Within EAM (force field), hexagonal TiAgAl2 in P-6m2, #187 (remark: doubtful: it relaxed to a cell whose proportions differ from the given one's by over 8%) is found to have a K0 of 87 GPa. As measured, TaP (I41md) has a bulk modulus of 225 GPa (synchrotron XRD in a diamond anvil cell). Within DFT (PBEsol), orthorhombic TaP in Fdd2, #43 is found to have a K0 of 220 GPa.